Q: What does rev-vdW-DF2 give for Li2RhScO4 (space group P-3m1) (at 7.5 GPa)?
A: The calculated E$_{g}$ (direct) is 1.301 eV.

Q: What does HSE06@PBE give for ferroelectric orthorhombic HfO$_{2}$ (under uniaxial strain of +0.8% in the [100] direction)?
A: The calculated E$_{g}$ (direct) is 6.521 eV.
Experimentally, unstrained HfO2 (monoclinic, P21/c) has a smallest direct gap of 5.61 eV (powder, 300 K, diffuse reflectance).

Q: What does GW (G₀W₀@PBE) give for rhombohedral perovskite GeI$_{3}$Rb (under biaxial strain of +3% in the (10$\bar{1}$0) plane)?
A: The calculated E$_{g}$ (direct) is 0.981 eV.

Task: estimate the PBE0@PBE result for Ga3Al5As8 (space group P3m1) (+2.4% biaxial strain in the (11-20) plane).
Answer: calculated E$_{g}$ (direct) 2.001 eV

Task: estimate the PBE+D3 result for ordered AlP$_{0.25}$Sb$_{0.75}$ (space group #25) (under biaxial strain of +2% in the (001) plane, other dimensions fixed).
Answer: calculated E$_{g}$ (direct) 0.667 eV

Task: estimate the HSE06@PBE result for C$_{5}$PbSi$_{4}$ (space group #82).
Answer: calculated E$_{g}$ (direct) 3.331 eV

Task: estimate the HSE06@PBE result for ordered GaP$_{0.75}$As$_{0.25}$ (space group #115) (under biaxial strain of -2.4% in the (001) plane, other dimensions fixed).
Answer: calculated E$_{g}$ (direct) 2.095 eV

Task: estimate the HSE06 result for Ba2ZrTiO6 (space group Fm-3m).
Answer: calculated E$_{g}$ (direct) 3.879 eV

Q: What does GW (G₀W₀@PBE) give for PbS (space group #63)?
A: The calculated E$_{g}$ (direct) is 1.447 eV.
As measured, PbS (rocksalt, Fm-3m) has a smallest direct gap of 0.41 eV (300 K, direct).

Task: estimate the HSEsol result for ordered Hf$_{0.5}$Ti$_{0.5}$S$_{2}$ (space group #119) (under biaxial strain of +0.5% in the (100) plane).
Answer: calculated E$_{g}$ (direct) 0.948 eV

Q: What does revPBE+D3(BJ) give for Li2Zn3Te4 (space group P-43m) (+1.6% biaxial strain in the (111) plane, other dimensions held)?
A: The calculated E$_{g}$ (direct) is 1.554 eV.

Task: estimate the GW (G₀W₀@PBE) result for Al$_{2}$InP$_{3}$ (space group #156) (using the InAl$_{2}$As$_{3}$ cell parameters).
Answer: calculated E$_{g}$ (direct) 1.915 eV

Task: estimate the HSEsol result for AuLiTe (space group #194).
Answer: calculated E$_{g}$ (direct) 0.298 eV

Task: estimate the PBE0 result for lithium cobaltate (space group P63mc).
Answer: calculated E$_{g}$ (direct) 4.954 eV

Q: What does HSE03 give for TiSiO4 (space group F-43m)?
A: The calculated E$_{g}$ (direct) is 5.762 eV.

Task: estimate the HSE06 result for cubic AlLaO$_{3}$.
Answer: calculated E$_{g}$ (direct) 5.027 eV
When AlLaO3 (R-3c) is measured, the band gap is 5.6 eV (single crystal, optical measurement).

Q: What does PBE0@PBE give for ordered Sn$_{0.25}$Ge$_{0.25}$Si$_{0.5}$O$_{2}$ (space group #6) (under uniaxial strain of +2.4% in the [001] direction)?
A: The calculated E$_{g}$ (direct) is 4.945 eV.

Q: What does PBEsol give for C$_{2}$HfSi (space group #160) (under uniaxial strain of +1% in the [1$\bar{1}$00] direction)?
A: The calculated E$_{g}$ (direct) is 1.211 eV.

Q: What does rev-vdW-DF2 give for ordered W$_{0.75}$Mo$_{0.25}$S$_{0.5}$Se$_{1.5}$ (space group #156) (under uniaxial strain of -1.2% in the [11$\bar{2}$0] direction)?
A: The calculated E$_{g}$ (direct) is 1.241 eV.

Q: What does HSE06@PBE give for Na$_{2}$O$_{3}$Zn$_{2}$ (space group #14)?
A: The calculated E$_{g}$ (direct) is 2.799 eV.

Task: estimate the LDA (VWN) result for BrI$_{5}$Pb$_{3}$ (space group #156).
Answer: calculated E$_{g}$ (direct) 1.956 eV

Q: What does HSE06 give for MgZnTe2 (space group P3m1) (+2% biaxial strain in the (0001) plane)?
A: The calculated E$_{g}$ (direct) is 1.898 eV.

Task: estimate the HSEsol result for O$_{3}$Pb$_{2}$ (space group #14) (under uniaxial strain of +1.2% in the [100] direction).
Answer: calculated E$_{g}$ (direct) 2.101 eV

Q: What does HSE06@PBE give for MoSiSn (space group #153) (under biaxial strain of -3% in the (0001) plane)?
A: The calculated E$_{g}$ (direct) is 0.862 eV.

Task: estimate the r2SCAN result for Ruddlesden-Popper Sr2ZrO4 (space group I4/mmm) (+2.4% biaxial strain in the (001) plane).
Answer: calculated E$_{g}$ (direct) 3.697 eV

Task: estimate the HSEsol result for a two-dimensional crystal of ordered W$_{0.5}$Mo$_{0.5}$Se$_{2}$ (remark: doubtful: the step to a band edge, which was taken from another method's bands, may not hold here).
Answer: calculated E$_{g}$ (direct) 0.349 eV

Q: What does LDA (VWN) give for AlGaN$_{3}$Y (space group #44)?
A: The calculated E$_{g}$ (direct) is 1.347 eV.

Q: What does PBEsol give for ordered Ca$_{0.5}$Ba$_{0.5}$HfO$_{3}$ (space group #38) (using the CaPbHf$_{2}$O$_{6}$ cell parameters)?
A: The calculated E$_{g}$ (direct) is 3.721 eV.

Task: estimate the HSE06@PBE result for GeSi$_{2}$ (space group #8).
Answer: calculated E$_{g}$ (direct) 1.575 eV

Task: estimate the GW (G₀W₀@PBEsol) result for NiAs-type BaO (space group #194) (under biaxial strain of +0.5% in the (0001) plane).
Answer: calculated E$_{g}$ (direct) 3.737 eV
As measured, unstrained BaO (NaCl type, Fm-3m) has a smallest direct gap of 3.98 eV (single crystal, 2 K, direct gap at X point).

Task: estimate the revPBE result for Li2TaVO6 (space group R3).
Answer: calculated E$_{g}$ (direct) 2.479 eV

Task: estimate the PBEsol result for F$_{8}$PdPt (space group #5) (under uniaxial strain of +1% in the [100] direction).
Answer: calculated E$_{g}$ (direct) 0.731 eV